First-principles data

We ran GW (G0W0 from PBE) on rock-salt SrTe (Fm-3m) and found that its computed direct band gap is 3.796 eV. Experiment gives it a smallest direct gap of 3.6 eV (optical spectroscopy).

When rhombohedral MoNbSi2 (R-3m) is calculated with revTPSS, the density of states within about 0.2 eV of the Fermi energy is 0.879 states/eV per atom and the avg. Fermi velocity vF is 3.969 10⁵ m/s.

When cubic Pb2NiWO6 (Fm-3m) (+1% [001] uniaxial strain) is calculated with DFT-r2SCAN, the volume per atom is 12.6 Å^3/atom.

When monoclinic Cd2HgZnSe4 (Cm) (biaxially strained by -1% in the (001) plane) is calculated with DFT-PBE, the volume per atom is 28.0 Å^3/atom.

We ran DFT (LDA) on trigonal SnO2 (P3221) and found that its effective mass of electrons is 0.25 mₑ. Measurements on SnO2 (P42/mnm) find an electron mass of 0.3 m_e (density-of-states).

We ran DFT-r2SCAN on trigonal ReSTe (P-3m1) and found that its density of states within about 0.2 eV of the Fermi energy is 0.666 states/eV per atom.

We ran RPBE on orthorhombic BaCaSn2O6 (Imm2) and found that its effective mass of electrons is 0.34 mₑ.

When monoclinic H2InCrO4 (Pm) is calculated with MACE-MPA-0 (machine-learned potential), the bulk modulus K is 135 GPa.

When Ga2AlP3 (Cc) is calculated with SevenNet-0 (machine-learned potential), the formation energy is -0.50 eV atom⁻¹.

When TaWMo4P6 (Pmm2) (+1.6% biaxial strain in the (010) plane, other dimensions held) is calculated with DFT-PBEsol, the density of states within about 0.4 eV of the Fermi energy is 0.430 states/eV per atom, the E_strained − E_unstrained is 10.61 meV/atom and the mean biaxial stress (tension positive) is 7.264 GPa.

When ReSSe (P-3m1) (+1% biaxial strain in the (0001) plane) is calculated with PBE+D3(BJ), the density of states within about 0.2 eV of the Fermi energy is 0.665 states/eV per atom and the mean biaxial stress (tension positive) is 1.064 GPa.

When orthorhombic AuAlF4 (Cmmm) is calculated with HSE06@PBE, the computed direct band gap is 2.376 eV.